AgIO3 (space group Pnma) by DFT-r2SCAN -> V/N 15.4 Å3/atom [measured: AgIO3 (Pca21): volume = 15.94 Å³/atom (diffraction)]